DFT results

cubic CaCl2 in Fm-3m / RPBE / computed smallest valence-to-conduction band gap at the same k-point 5.044 eV [measured: CaCl2 (Pnnm): band gap = 10.5 eV (single crystal, XPS and quantum yield)]
barium monoferrite (BaFe2S4) / r2SCAN / computed smallest valence-to-conduction band gap at the same k-point 1.518 eV
cubic GeTe in Fm-3m / r2SCAN / computed smallest valence-to-conduction band gap at the same k-point 0.178 eV
W4S5Se3 in P3m1, -3% biaxial strain in the (0001) plane / AM05 / computed smallest valence-to-conduction band gap at the same k-point 1.498 eV
trigonal Ga4TeSeS2 in P3m1 / GW (G0W0 from PBE) / computed smallest valence-to-conduction band gap at the same k-point 1.249 eV
monoclinic Ga7AlP3As5 in Cm, +1.6% isotropic strain within the (001) plane / PBEsol / computed smallest valence-to-conduction band gap at the same k-point 0.696 eV
trigonal Zn3SSeTe in P3m1 / HSE06@PBE / computed smallest valence-to-conduction band gap at the same k-point 1.119 eV
monoclinic ordered Ge0.5Si2.5N4 in Pm, +0.75% isotropic strain within the (001) plane / HSE06@PBE / computed smallest valence-to-conduction band gap at the same k-point 5.703 eV
monoclinic AsTaBr8 in P2/m, lattice fixed to that of SbTaBr8 / LDA / computed smallest valence-to-conduction band gap at the same k-point 0.658 eV
2H-AlP / GW (G0W0 from LDA) / computed smallest valence-to-conduction band gap at the same k-point 3.225 eV [measured: AlP (F-43m): smallest direct gap = 3.62 eV (experimental value from Madelung's handbook)]
rhombohedral InAlO3 in R3c, (0001)-plane biaxial strain: +2%, cell clamped out of plane / HSE06@PBE / computed smallest valence-to-conduction band gap at the same k-point 3.773 eV
Hf3ZrO8 in P-4m2, -1.2% biaxial strain in the (001) plane / PBE0@PBE / computed smallest valence-to-conduction band gap at the same k-point 7.194 eV